DFT results

Compound, Space group, Case, experiment, Theory, Remark, Magnetic moment [μB/atom]
Ag2NiFeF7, No. 74, -, saturation moment per atom = 0.191 μB (weberite type), PBE+U, -, 0.27
Fe3Pd4Ni2Si3, No. 164, -, -, DFT-PBE, -, 0.81
CuV2S4, No. 227, "-3% biaxial strain in (110), no Poisson relaxation", -, DFT (r2SCAN), -, 0.43
Ti4Cu5Ni, No. 123, -, -, DFT-PBE, -, 0.29
VSe2, -, sheet, -, DFT-PBEsol, doubtful, 0.19
B2 cobalt monoaluminide, -, -, -, DFT (r2SCAN), doubtful, 0.05
Cs2MnSnTe4, Fddd, +3.6% uniaxial strain along [010], -, DFT (r2SCAN), -, 0.62
triclinic nickel(II) metavanadate, -, -, -, PBEsol0, -, 0.22
FeCo2Ni, No. 123, +1% biaxial strain parallel to (100), -, DFT-PBEsol, -, 1.59
CdCl2-type cobaltous chloride, -, +1.6% axial strain in the [11-20] direction, -, r²SCAN+rVV10, -, 1.00
α-manganous sulfide, No. 225, at 6 GPa, -, DFT (LDA), not the ground state; doubtful, 1.96
La2RuScO6, No. 123, at 3 GPa, -, DFT-PBE, -, 0.07
CuCrS2 (copper chromium disulfide), No. 166, -, -, TPSS, -, 0.00
PdNi, No. 166, -2% biaxial strain parallel to (0001), -, DFT (LDA), -, 0.47
L10 iron platinum, No. 123, -, net moment = 1.7 μB/atom, DFT (r2SCAN), -, 1.74
Ag2CoSb, No. 225, -, -, DFT-PBE, not the ground state, 0.35
Pb2BiVO6, P4/mmm, -, -, DFT-PBEsol, not the ground state, 0.10
CuInCr2Se6, No. 146, -, -, DFT-PBEsol, -, 0.44
TaVSe5, No. 107, at 4.5 GPa, -, DFT (LDA), -, 0.00
Ca2FeO2Cl2, I4/mmm, -, -, DFT (r2SCAN), -, 0.52
C14 Laves phase NbFe2, P63/mmc, +2% biaxial strain in the (0001) plane, -, WC, -, 0.79
monoclinic MnSb2S4, -, "+1.5% biaxial strain in (001), no Poisson relaxation", -, DFT (LDA), -, 0.71
TiV3O8, No. 8, -2.4% biaxial strain parallel to (001), -, rSCAN, -, 0.25
Mn3Fe2TiO8, No. 12, -, "Mn1.5FeTi0.5O4 (alloy, Fd-3m): saturation moment per atom = 0.243 μB", PBE+U, -, 0.21
FePtPdNi, No. 47, +1% axial strain in the [001] direction, -, DFT-PBE, -, 1.18
NiWO4, P2/c, -1.2% uniaxial strain along [100], -, DFT-PBE, -, 0.33
L11 CoPt, No. 166, -, "CoPt (tetragonal, P4/mmm): saturation moment per atom = 1.18 μB (low temperature)", LAK, -, 1.14
Bi2AlFeO6, No. 146, +3% axial strain in the [0001] direction, -, PBE+U, not the ground state, 0.50
CrMn2GaN, No. 25, -, -, DFT (LDA), -, 0.35
PdNi3, No. 65, -, "Ni0.75Pd0.25 (alloy, Fm-3m): saturation moment per atom = 0.59 μB", DFT (r2SCAN), -, 0.65
MnFeCoSn, No. 216, "-2.25% strain along the [110] axis, no transverse cell relaxation", "unstrained MnFeCoSn (F-43m): saturation moment per atom = 1.025 μB (5 K, SQUID-VSM magnetometry)", DFT-PBEsol, -, 1.02
VS2 (vanadium(IV) sulfide), No. 160, -, -, PBE+D3(BJ), -, 0.25